Calculated properties

Calculations on AuPtRu3Ti3 (P2/m, No. 10) with r2SCAN yield an energy of formation of -0.62 eV per atom.
Calculations on the (0001) surface of InSnNb2S4 (P3m1) with r2SCAN yield a surface energy of 0.08 J/m².
With r²SCAN+rVV10, we obtain for ordered HgTe0.25Se0.5S0.25 (I-42m, No. 121) a volume of 29.4 Å³ per atom.
With r²SCAN+rVV10, we obtain for CsLi2Sb (R-3m, No. 166) a bulk modulus of 10 GPa.
Calculations on Nb12O29 (C2/m) with r2SCAN yield a theoretical band gap of 0.00 eV.
With PBEsol, we obtain for AlNbTi(001) surface (I4mm, No. 107) a surface energy of 1.79 J/m².
Calculations on Au2MoTi2 (I4/mmm, No. 139) with r2SCAN yield a bulk modulus of 172 GPa.
With r²SCAN+U, we obtain for MgNiO7P2 (C2, No. 5) a net moment of 0.00 μB per atom.
With r2SCAN, we obtain for Ag2Br2Cl2Zn (F-43m, No. 216) a theoretical band gap of 2.12 eV.
Calculations on Ba3OPb (Imma, No. 74) with r2SCAN (remark: +0.06 eV and +0.08 eV on other faces) yield an adsorption energy of N by r2SCAN of 0.32 eV.
Calculations on Cs2IrLa4Si11 (P-6m2, No. 187) with r2SCAN yield an energy of formation of -0.55 eV per atom.
Calculations on ordered WAs2Te1.5Se0.5 (R3m, No. 160) with HSE06 yield a theoretical band gap of 0.94 eV.
Calculations on ordered Mn3Fe2Ge2.5Si0.5 (Amm2, No. 38) with r2SCAN yield a shear modulus of 54 GPa and a Young's modulus of 141 GPa.
With r2SCAN, we obtain for O3RbTa (R3m, No. 160) a volume of 13.3 Å³ per atom. In experiments on O3RbTa (C2/m), the volume is 16.53 Å³/atom (diffraction).
With r²SCANh, we obtain for YAcN2 (Pna21) a volume of 21.1 Å³ per atom.
With r2SCAN, we obtain for InNi2SbSn2(0001) surface (R-3m, No. 166) (slab: large) an adsorption energy of H by r2SCAN of -0.02 eV, an adsorption energy of CO by r2SCAN of -0.95 eV and an adsorption energy of H less that of CO by r2SCAN of 0.92 eV.